crystal	space group	case	theory	result	expt.
SnGeSi4	I-4m2	+1.5% biaxial strain in the (001) plane	PET-OMAD-S (machine-learned potential)	strain energy per atom 3.334 meV atom⁻¹; average in-plane stress (tensile positive) 1.556 GPa	-
BaPb3Se4	Pm-3m	-	GGA-PBEsol	effective mass of electrons 0.12 m_0	-
half-Heusler YNiSb	-	at 1 GPa	PBE+SOC	theoretical band gap 0.30 eV	-
antifluorite dipotassium sulfide	-	-	PW91	theoretical direct band gap 2.775 eV	-
fluorite-type AuGa2	-	-2.4% uniaxial strain along [001]	r²SCAN	in-plane ρλ product 10.30 10⁻¹⁶ Ω m²; ρλ along the c-axis 11.94 10⁻¹⁶ Ω m²; strain energy per atom 0.621 meV atom⁻¹; σ (uniaxial, tension positive) -0.742 GPa	-
zinc-blende ZnO	-	-	GGA-PBE	energy relative to wurtzite 7.10 meV atom⁻¹	-
CuAu-ordered Ga0.5Al0.5N	-	-	PET-OMat-S (machine-learned potential)	volume per atom 11.2 Å^3/atom	-
zinc-blende ZnS	F-43m	+0.8% biaxial strain in the (001) plane	PET-OMat-S (machine-learned potential)	volume per atom 20.3 Å^3/atom	unstrained ZnS (F-43m): volume 20.51 Å³/atom (diffraction)
BeZnS2	P-4m2	-	PW91	harmonic mean of the directional hole effective masses 0.446 m_0	-
BeCdSSe	P3m1	-2.4% biaxial strain in the (0001) plane	GGA-PBEsol	strain energy per atom 8.651 meV atom⁻¹; average in-plane stress (tensile positive) -2.761 GPa	-
body-centered tetragonal indium metal	-	at 1 GPa	r²SCAN	ρ(300 K) 9.0 μΩ·cm	In (body-centered tetragonal, I4/mmm) at ambient pressure: resistivity 8 μΩ cm (273 K)
TiPdSi	F-43m	-	PET-OMAD-S (machine-learned potential)	formation energy -0.69 eV per atom	-
fluorite-type strontium dichloride	-	-	r²SCAN	formation energy -2.84 eV per atom	formation enthalpy -828.4 kJ/mol (298 K)
zinc-blende cadmium(II) selenide	-	-	GGA-PBEsol	energy relative to wurtzite -1.14 meV atom⁻¹	-
ω-titanium	-	+2.25% shear strain between [11-20] and [0001]	GGA-PBEsol	ρ(300 K) 52.1 μΩ·cm	unstrained Ti (P63/mmc): resistivity 39 μΩ cm (polycrystal, 273 K, handbook value)
LaNi2B2C (lanthanum nickel borocarbide)	I4/mmm	-	GGA-PBEsol	lattice parameter a 3.747 angstrom; c 9.724 angstrom; mass density 7.054 g/cm3; mean nearest-neighbour distance 1.886 angstrom	a = 3.793 Å (298 K)